Within r2SCAN meta-GGA, the (110) surface plane of Ga7InO12 (space group P-1) is found to have an ionization potential of 7.13 eV.
Within Slack's formula on r2SCAN+U's elastic constants, LiWOF4 (space group P4/n) is found to have a lattice thermal conductivity at 300 K from the Slack model of 1.5 W/m-K.
Within r2SCAN+rVV10, As2TeO8 (space group P41) is found to have a formation energy of -1.14 eV/atom.
Within r2SCAN+rVV10, the (01-12) surface of Pt2Ag (space group P-3m1) is found to have a work function Φ of 5.07 eV.
Within r2SCAN meta-GGA, GdTaRu2 (space group Fm-3m) (remark: the magnetic order is undecided) is found to have a max. atomic moment of 7.02 μ_B, a Js of 1.17 T, a spin polarization ratio at the Fermi energy (absolute value) of 19 % and a lowest energy among non-FM spin configurations, referenced to FM of 4 meV per magnetic atom.
Bi2WO6 (space group Aea2) was studied in r2SCAN with the gap of HSE06, with independent particles, where its extinction coefficient κ of the film at a wavelength of 633 nm equals 0.00 and its real part of the film's complex refractive index at 633 nm equals 2.37.
AlMgPS (space group R3m) (temperature: 300) was studied in r2SCAN meta-GGA, where its maximum directional lattice thermal conductivity at 300 K from the Boltzmann transport equation with r2SCAN equals 45.81 W/m-K, its r2SCAN-BTE orientationally averaged lattice thermal conductivity at 300 K in the isotopically pure limit equals 42.90 W/m-K, its proportion of heat-carrying phonon scattering due to four-phonon interactions in an r2SCAN BTE calculation at 300 K equals 9.8 %, its phonon MFP at 50% of cumulative κL at 300 K from the Boltzmann transport equation with r2SCAN equals 86.1 nm, its BTE-calculated LTC along the a axis at 300 K using r2SCAN equals 45.81 W/m-K and its component of the lattice thermal conductivity tensor along b at 300 K (DFT-r2SCAN, BTE) equals 45.81 W/m-K.
VGdO4 (space group I41/amd) was studied in r2SCAN meta-GGA, where its bulk elastic modulus equals 134 GPa. In the lab, it shows a bulk modulus of 114.6 GPa (powder, ultrasonic measurements).
Within r2SCAN+rVV10, B2AsP (space group R3m) is found to have a magnetic moment of 0.00 Bohr magnetons per atom.
Ti5B4C3 (space group R-3m) was studied in r2SCAN meta-GGA, where its calculated density equals 4.71 g cm⁻³, its energy relative to competing phases equals 17 meV/atom, its cohesive energy Ec equals 6.95 eV/atom and its density of states at the Fermi level equals 0.13 per eV per atom.
Within r2SCAN meta-GGA, Tl2Si2O5 (space group Fm-3) is found to have a magnetic moment of 0.00 Bohr magnetons per atom.
BiSnK (space group Imm2) was studied in r2SCAN meta-GGA, where its cell volume per atom equals 37.4 Å³/atom.